Q: What does DFT-LDA give for a (010)-oriented surface of InGaAlAs₃ (Imm2, #44) (thickness t = 6.2 Å)?
A: The electron affinity is 4.88 eV.

Task: estimate the GGA-PBEsol result for a (112̄0)-oriented surface of ordered Si₀.₅Ge₀.₂₅Sn₀.₂₅ (P3m1, #156) (film thickness: 8.1 Å, termination: H).
Answer: electron affinity 3.36 eV

Task: estimate the PBE+U+D3(BJ) result for the (110) surface of Na3Cu2F5 (I4/mmm) (9.5 Å film).
Answer: electron affinity 3.34 eV

Task: estimate the DFT-LDA result for a (101)-oriented surface of KInTe₂ (I4/mcm, #140) (thickness t = 11.3 Å).
Answer: electron affinity 3.82 eV

Q: What does MS2 give for a (111) surface slab of calcium difluoride (≈9 Å thick, F → Cl substitution at the outermost F sites)?
A: The electron affinity is 2.92 eV.

Q: What does MS2 give for a nanosheet of ScGe₂SbS₅ (P3m1, #156) (1 layer thick) (remark: doubtful)?
A: The electron affinity is 5.67 eV.

Task: estimate the GGA-PBEsol result for a (110)-oriented surface of lutetium orthoniobate (I4₁/amd, #141) (thickness t = 5.0 Å).
Answer: electron affinity 3.74 eV

Q: What does PBE+D3(BJ) give for the (11-20) surface of GaAlNP (R3m) (3.5 Å film)?
A: The electron affinity is 3.22 eV.

Q: What does GGA-PBE give for a (001)-oriented surface of magnesium ditantalate (P4₂/mnm, #136) (thickness t = 9.2 Å)?
A: The electron affinity is 4.97 eV.

Q: What does GGA-PBE give for a (110)-oriented surface of 3C-aluminium nitride (thickness t = 6.2 Å)?
A: The electron affinity is 3.13 eV.
As measured, AlN (P63mc) has an electron affinity of 1.9 eV.

Task: estimate the r²SCAN+D3(BJ) result for a nanosheet of cuprous iodide (P3m1, #156) (2-layer slab).
Answer: electron affinity 2.52 eV
When CuI (F-43m) is measured, the electron affinity is 3 eV.

Q: What does BLYP give for a (110)-oriented surface of zircon-type lutetium vanadate (thickness t = 10.0 Å)?
A: The electron affinity is 4.52 eV.

Q: What does PBE+D3(BJ) give for a sheet of 1T-HfS2 (P-3m1) (1 layer)?
A: The electron affinity is 5.12 eV.

Task: estimate the PBE+D3(BJ) result for a nanosheet of BiInSe₃ (R3m, #160) (2-layer slab) (remark: doubtful).
Answer: electron affinity 4.48 eV

Task: estimate the PBE+D3(BJ) result for a nanosheet of WSTe (P3̄m1, #164) (2-layer slab).
Answer: electron affinity 3.10 eV

Q: What does LAK give for a sheet of BiSbSe3?
A: The electron affinity is 4.70 eV.

Q: What does LAK give for a (110)-oriented surface of niobium monophosphide (I4₁md, #109) (thickness t = 8.2 Å)?
A: The electron affinity is 3.87 eV.

Q: What does GGA-PBE give for a (010)-oriented surface of barium disulfide (C2/c, #15) (thickness t = 7.2 Å)?
A: The electron affinity is 2.41 eV.

Task: estimate the PW91 result for a sheet of AlCl3.
Answer: electron affinity 2.40 eV

Task: estimate the PBEsol+D3(BJ) result for a nanosheet of ordered In₀.₅Ga₀.₅S₀.₅Se₀.₅ (R3m, #160) (2-layer slab) (remark: doubtful).
Answer: electron affinity 4.41 eV

Task: estimate the GGA-PBE result for a (100)-oriented surface of PbSbO₂Br (I4mm, #107) (thickness t = 3.9 Å).
Answer: electron affinity 3.08 eV

Task: estimate the HSE06@PBE result for the (111) surface of diamond cubic Si (Fd-3m) (15.7 Å film, hydrogen-capped).
Answer: electron affinity 3.60 eV

Q: What does r²SCAN give for a (001)-oriented surface of rock salt indium(III) nitride (thickness t = 13.9 Å)?
A: The electron affinity is 4.27 eV.
When InN (P63mc) is measured, the electron affinity is 5.8 eV (approximate).

Task: estimate the GGA-PBE result for a (110)-oriented surface of sphalerite zinc(II) selenide (thickness t = 6.0 Å).
Answer: electron affinity 3.53 eV
When the (110) surface of ZnSe (F-43m) is measured, the electron affinity is 4.12 eV ((110) face, photoemission ionisation energy minus band gap).

Q: What does GGA-PBE give for a (112̄0)-oriented surface of B₂NP (R3m, #160) (thickness t = 8.7 Å)?
A: The electron affinity is 4.50 eV.

Task: estimate the GGA-PBE result for a (112̄0)-oriented surface of CuPt-type GaAs₀.₅Sb₀.₅ (thickness t = 6.4 Å).
Answer: electron affinity 4.61 eV

Task: estimate the GGA-PBEsol result for a (112̄0)-oriented surface of Cd₂ZnTe₃ (P3m1, #156) (thickness t = 4.5 Å).
Answer: electron affinity 3.29 eV

Task: estimate the HSE result for a (110)-oriented surface of indium(III) antimonide-I (thickness t = 6.8 Å).
Answer: electron affinity 4.30 eV
In the lab, it shows an electron affinity of 4.59 eV (single crystal, (110) face, photoelectric threshold minus gap).

Q: What does r²SCAN+rVV10 give for the (11-20) surface of TiSi3C4 (P3m1) (7.8 Å film)?
A: The electron affinity is 3.89 eV.

Q: What does GGA-PBEsol give for a nanosheet of antimony(III) selenide?
A: The electron affinity is 4.79 eV.

Q: What does GGA-PBEsol give for a (112̄0)-oriented surface of InBAs₂ (R3m, #160) (thickness t = 3.8 Å)?
A: The electron affinity is 4.20 eV.

Task: estimate the GGA-PBEsol result for a (112̄0)-oriented surface of YLuAsBi (R3m, #160) (thickness t = 4.2 Å).
Answer: electron affinity 3.74 eV